Computed values

When CdZnS2 (P3m1, trigonal) is calculated with HSE06, the computed largest eigenvalue gap in the neighborhood of the Fermi level is 2.521 eV and the computed HOMO-LUMO energy gap ΔE_HL is 2.521 eV.
When the (110) face of chalcopyrite AgGaS2 (I-42d, tetragonal) (8.2 Å thick film) is calculated with r2SCAN, the ⟨d_NN⟩ is 2.297 Å, the vertical distance between the film's topmost and bottommost nuclei is 7.157 Å and the minimum distance between any two atoms is 2.162 Å.
When the (110) face of L10 NiCu (10.6 Å thick film) is calculated with r2SCAN, the work function is 4.8 eV.
When Pb substituting for Ti (site 2 of 2) in HfTi2TaSi8 (Pm) (1 in 4) is calculated with r2SCAN, the electronic density of states near the Fermi level (within about 0.4 eV) is 0.317 states/eV per atom.
We ran PBE on Si incorporated on the N sublattice in GaAlNAs (Pmm2, orthorhombic) (site fraction 1/8) (remark: doubtful: the average over energy may be far from the value at the Fermi level itself, and can even change the other way) and found that its electronic density of states near the Fermi level (within about 0.4 eV) is 0.158 states/eV per atom.
We ran rev-vdW-DF2 on Cl incorporated on the Se sublattice in BiSb3SeTe5 (R3m, rhombohedral) (site fraction 1/4) and found that its computed largest eigenvalue gap in the neighborhood of the Fermi level is 0.219 eV and its computed HOMO-LUMO energy gap ΔE_HL is 0.000 eV.
When W incorporated on the Nb sublattice in Ti2TaNbRu4 (R-3m, rhombohedral) (site fraction 1/4) is calculated with r2SCAN+rVV10 (remark: doubtful: it includes the strain energy of another functional's geometry), the ΔE_sub is 1.3 eV.
We ran PBE on Al2Cd (I4/mmm, tetragonal) and found that its length of lattice vector a is 3.038 Å, its lattice parameter c is 12.32 Å, its theoretical density is 4.860 g/cc, its ⟨d_NN⟩ is 2.892 Å and its minimum distance between any two atoms is 2.820 Å.
We ran LDA on the (010) face of AuCuSn8 (C222, orthorhombic) (18.3 Å thick film) (remark: doubtful: it includes the strain energy of another functional's geometry) and found that its E_surf is 0.5 J/m2.
When As incorporated on the S sublattice (site 2 of 3) in alpha-Al2S3 (P61, hexagonal) (site fraction 1/18) is calculated with HSE06@PBE, the computed HOMO-LUMO energy gap ΔE_HL is 1.485 eV, the total magnetic moment per cell is 1 μB and the largest local spin magnetic moment μ_spin is 0.246 μB.
We ran PBE0 on KTaO3 (Pm-3m, cubic) and found that its computed largest eigenvalue gap in the neighborhood of the Fermi level is 4.250 eV and its computed HOMO-LUMO energy gap ΔE_HL is 4.250 eV. Measurements on it find a band gap of 3.4 eV.
When the neutral Ti vacancy (site 3 of 3) in Ti3TaAl8 (Imm2, orthorhombic) (24 atoms per supercell, pure elements as reference) is calculated with MACE-MPA-0 (machine-learned potential), the E_f is 2.0 eV.
When O incorporated on the N sublattice (site 1 of 2) in γ-Nb4N3 (I4/mmm, tetragonal) (site fraction 1/15) is calculated with PBE, the ΔE_sub is -1.1 eV.
When Hf5S9Se (P3m1, trigonal) is calculated with rev-vdW-DF2, the computed largest eigenvalue gap in the neighborhood of the Fermi level is 0.502 eV and the computed HOMO-LUMO energy gap ΔE_HL is 0.502 eV.
We ran MACE-MPA-0 (machine-learned potential) on Pb2SnSe2Te (I4/mmm, tetragonal) and found that its Voigt–Reuss–Hill shear modulus is 19.09 GPa, its isotropic Young's modulus in the Voigt–Reuss–Hill (VRH) scheme is 49.47 GPa, its elastic stiffness constant C11 is 67.75 GPa, its elastic stiffness constant C12 is 41.96 GPa, its elastic stiffness constant C13 is 13.29 GPa and its elastic stiffness constant C33 is 90.96 GPa.
When neutral antisite Mn on the Ni sublattice (next to 4 Mn and 8 Ni) in MnCoNi6 (P4/mmm, tetragonal) (32 atoms per supercell, pure elements as reference) is calculated with MACE-MPA-0 (machine-learned potential), the E_f is 0.5 eV.
We ran PBEsol on the (110) surface of half-Heusler TaFeSb (F-43m) (6.2 Å film) and found that its work function is 4.3 eV.
We ran PBE on the neutral P vacancy in CaFe2PAs (I4mm, tetragonal) (supercell of 25 atoms) (remark: doubtful) and found that its electronic density of states near the Fermi level (within about 0.4 eV) is 0.690 states/eV per atom, its spin polarization near the Fermi level is -9.82 %, its total magnetic moment per cell is 4.974 μB and its largest local spin magnetic moment μ_spin is 1.827 μB.
We ran vdW-DF-C09 on NiFe (C2/m, monoclinic) and found that its net magnetization is 1.6 μ_B/atom. In experiments on Fe0.5Ni0.5 (alloy, Fm-3m), the saturation moment per atom is 1.69 μB (experimental value quoted from Swartzendruber et al.).
When a (010) film of NiSi2P3 (about 11 Å thick (on the ordered crystal's own axes), with Sb for the outermost P) is calculated with r2SCAN, the work function is 4.6 eV.
When Ga4PAs2Sb (Cm, monoclinic) is calculated with MACE-MPA-0 (machine-learned potential), the atomic volume is 24 A^3/atom.
We ran PBE on a neutral interstitial F atom in TiSn3O8 (C222, orthorhombic) (36 atoms per supercell, pure elements as reference) and found that its E_f is 0.3 eV.
When TiSn3S4TeSe3 (Cm, monoclinic) is calculated with PET-OMAD-S (machine-learned potential), the formation energy is -0.5 eV per atom.
When MoSSe (P-3m1) (under -3% of biaxial strain in the (0001) plane (on the ordered crystal's own axes)) is calculated with r2SCAN, the computed largest eigenvalue gap in the neighborhood of the Fermi level is 0.781 eV and the computed HOMO-LUMO energy gap ΔE_HL is 0.781 eV. Experiment gives MoSSe (P3m1) a band gap of 1.96 eV (film, 1 layer, 13 K, scanning tunnelling spectroscopy).